Task: estimate the DFT-PBEsol result for PtPdAu2 in No. 10 (uniaxial [100] strain of +1.5%).
Answer: volume per atom 15.9 Å³/atom

Task: estimate the hybrid DFT (HSE06) result for Pb2ZrTiO6 in Pmm2 (+1% biaxial strain in the (001) plane).
Answer: calculated E_g 3.43 eV

Q: What does DFT (LDA) give for GaAlNP in No. 156?
A: The volume per atom is 14.8 Å³/atom.

Task: estimate the DFT-PBEsol result for NiZnInBi in No. 156 (+1% equibiaxial strain in (0001)).
Answer: lattice parameter along the a axis 4.319 Å, lattice parameter c 4.981 Å, mass per unit volume 9.242 g/cc, ⟨d_NN⟩ 2.565 Å, shortest bond length from Bi to its first coordination sphere 2.714 Å and maximum distance from Bi to its first-shell neighbors 3.257 Å

Q: What does PBE+D3(BJ) give for Au2AgIn2 in No. 156 (+1.5% equibiaxial strain in (0001))?
A: The energy difference ΔE with respect to the unstrained lattice is 2.666 meV atom⁻¹ and the avg. in-plane stress (+ = tension) is 1.647 GPa.

Q: What does DFT-PBEsol give for a 2D form of WMoS4 (uniaxially strained in-plane by +3%, normal to a shortest lattice vector)?
A: The calculated min. direct gap is 1.692 eV.

Task: estimate the MACE-MPA-0 (machine-learned potential) result for TiW2NbC4 in Pmm2.
Answer: bulk elastic modulus 359 GPa

Q: What does hybrid DFT (HSE06) give for InAlPSb in No. 25 (+0.75% equibiaxial strain in (010))?
A: The calculated E_g is 0.84 eV.

Q: What does Stillinger-Weber (force field) give for Zn3SeTe2 in No. 119 (uniaxial [001] strain of +1.2%)?
A: The energy difference ΔE with respect to the unstrained lattice is 0.660 meV atom⁻¹ and the tension-positive uniaxial stress is 0.669 GPa.

Q: What does DFT-PBE give for BaZrO2Cl2 in No. 99 (at 16 gigapascals)?
A: The CBM effective mass is 0.76 mₑ.

Task: estimate the DFT-PBEsol result for post-perovskite calcium ruthenium trioxide.
Answer: G_VRH 86.29 GPa, VRH-averaged elastic modulus E 222.8 GPa, ν_VRH 0.291, polycrystalline P-wave velocity 7.128 km s⁻¹, aggregate shear-wave velocity V_S 3.869 km s⁻¹ and Debye temperature derived from elastic moduli 579.7 K
Measurements on it find a Debye temperature of 607 K (polycrystal, calorimetric, low-temperature heat capacity).

Task: estimate the SevenNet-0 (machine-learned potential) result for CsCl-type YCu.
Answer: volume per atom 21.0 Å³/atom

Task: estimate the LAK result for BaSrHf2O6 in Fm-3m (-1.2% biaxial strain in the (001) plane).
Answer: calculated min. direct gap 4.476 eV

Q: What does MACE-MPA-0 (machine-learned potential) give for Lu2AsBi in No. 166 (remark: without LO-TO splitting)?
A: The ω_max(Γ) is 170 cm^-1.

Q: What does PBE0 give for zinc-blende cadmium sulphide?
A: The calculated E_g is 2.61 eV.
In the lab, it shows a band gap of 2.42 eV (sphalerite, 298 K).

Q: What does PET-OMat-S (machine-learned potential) give for SnSi4C5 in No. 156?
A: The bulk elastic modulus is 179 GPa.